We ran DFT-PBEsol on CdHgZn2S4 (Pm) (on the lattice of CdHgZn2Se4) and found that its Debye temperature (elastic) is 250.6 K.

When V3Co2 (C2/c) is calculated with DFT-r2SCAN, the a-axis lattice constant is 8.809 angstrom, the b-axis length is 4.418 angstrom, the cell parameter along the c axis is 6.543 angstrom, the theoretical density is 7.542 g cm⁻³, the mean nearest-neighbour distance is 2.350 angstrom and the cell angle beta (conventional cell) is 110.6 deg.

We ran DFT-r2SCAN on Hf3Mo2C3N2 (I4/mmm) and found that its enthalpy of formation is -0.96 eV/atom.

When Nb2Mo2S7Se (P3m1) is calculated with GFN1-xTB (tight binding) (remark: doubtful: it relaxed to a cell whose proportions differ from the given one's by over 8%; without LO-TO splitting), the ω<sub>max</sub>(Γ) is 403 cm⁻¹.

When Sn<sub>2</sub>NbPbO<sub>6</sub> (P4mm, No. 99) is calculated with MACE-MPA-0 (machine-learned potential) (remark: without LO-TO splitting), the ω<sub>max</sub>(Γ) is 834 cm⁻¹.

In experiments on YTaO4 (P2/c), the formation enthalpy is -2067 kJ/mol, or -3.571 eV/atom (M' monoclinic, powder, 298 K, oxide melt solution calorimetry with literature oxide enthalpies). When M'-YTaO4 (P2/c) is calculated with DFT-r2SCAN, the enthalpy of formation is -3.60 eV/atom.

We ran MACE-MPA-0 (machine-learned potential) on Cd<sub>5</sub>SeTe<sub>4</sub> (I-4m2, No. 119) and found that its volume is 35.4 Å³ per atom.

When Sr<sub>2</sub>IrPt<sub>3</sub>In<sub>4</sub> (P-4m2, No. 115) (P = 6 GPa) is calculated with DFT-PBEsol, the volume is 21.1 Å³ per atom.

We ran evGW0@r²SCAN on C<sub>10</sub>H<sub>8</sub>N<sub>2</sub> (P2<sub>1</sub>/c, No. 14) and found that its calculated direct band gap is 5.830 eV.

When C10H10Br4 (P21/c) is calculated with rVV10 (remark: without LO-TO splitting), the ω<sub>max</sub>(Γ) is 3107 cm⁻¹.

When Ti3Sn (Cmcm) (at 8 GPa) is calculated with HISS, the density of electronic states g(E) within roughly 0.2 eV on either side of the Fermi level is 0.551 states/eV per atom.

Experiment gives GeSb2Te4 (layered tetradymite-like, R-3m) a formation enthalpy of -79.14 kJ/mol (298 K, silver-saturated, extrapolated from 455-505 K, EMF of galvanic cells). We ran r²SCAN+SOC on GeSb<sub>2</sub>Te<sub>4</sub> (I-4m2, No. 119) (remark: doubtful: it includes the strain energy of another functional's geometry) and found that its enthalpy of formation is 0.02 eV/atom.